DFT results

compound, space group, system, theory, V/N [Å3/atom], lab value
tetragonal La₂FeScO₆, P4/mmm, -, DFT (PBE), 12.5, -
orthorhombic Si₃GeSn₂, Imm2, (001) plane strained biaxially by -2%, DFT (PBE), 25.1, -
rhombohedral ordered ScIn₀.₅Ga₀.₅O₃, R3, (0001) plane strained biaxially by +1%, MACE-MPA-0 (machine-learned potential), 11.9, -
monoclinic CdHg₂Zn₃O₆, Cm, (100) plane strained biaxially by -3%, DFT-LDA, 13.3, -
trigonal GaAl₂Sb₃, P3m1, -, SevenNet-0 (machine-learned potential), 30.2, -
LiMgZnMn3O8, R3m, -2.25% biaxial strain in the (0001) plane, DFT (PBEsol), 9.5, -
SiGe, P21/m, -2% biaxial strain in the (001) plane, DFT (PBE), 21.4, -
rhombohedral TlBiS₂ (thallium bismuth sulfide), R-3m, -, DFT (PBE), 28.1, "volume = 26.59 Å³/atom (295 K, diffraction)"
zinc-blende cuprous bromide, -, -, PBE+U, 23.9, volume = 23.09 Å³/atom (diffraction)
monoclinic Ta₅TiC₃Si₃, Cm, (001) plane strained biaxially by -0.75%, PET-OMAD-S (machine-learned potential), 13.5, -
hexagonal MoReSe₄, P-6m2, -, rev-vdW-DF2, 20.3, -
orthorhombic NbZr₃Si₄, Pmmm, -, r2SCAN meta-GGA, 17.9, -
monoclinic TaAs₂ (tantalum diarsenide), C2/m, -, r2SCAN meta-GGA, 18.1, -
Pb2TiZrO6, Fm-3m, -, DFT (PBE), 13.5, -
SrGa2P2, P63/mmc, -, r2SCAN meta-GGA, 22.4, -
WSSe, P-6m2, +2% biaxial strain in the (0001) plane, SevenNet-l3i5+D3(BJ) (machine-learned potential), 19.0, -
orthorhombic GaB₂As₃, Imm2, (001) plane strained biaxially by +1%, PET-OMat-S (machine-learned potential), 17.0, -
face-centered cubic ruthenium metal, -, -, DFT (PBE), 13.8, Ru (P63/mmc): volume = 13.57 Å³/atom (diffraction)
trigonal In₂PI, P3m1, -, DFT-LDA, 27.0, -
orthorhombic Hf₃SiO₈, Immm, (100) plane strained biaxially by -2.25%, r2SCAN meta-GGA, 10.8, -
YAgO3, P63cm, -, DFT (PBE), 14.0, -
cubic NbN (niobium mononitride), Fm-3m, -, DFT (PBE), 10.9, volume = 10.47 Å³/atom (diffraction)
Ba3PBi, P-6m2, -, PBE+D3(BJ), 48.4, -
tetragonal PbF₂ (lead(II) fluoride), P4₂/mnm, -, PET-MAD-S 1.6 (machine-learned potential), 20.6, PbF2 (Fm-3m): volume = 17.38 Å³/atom (diffraction)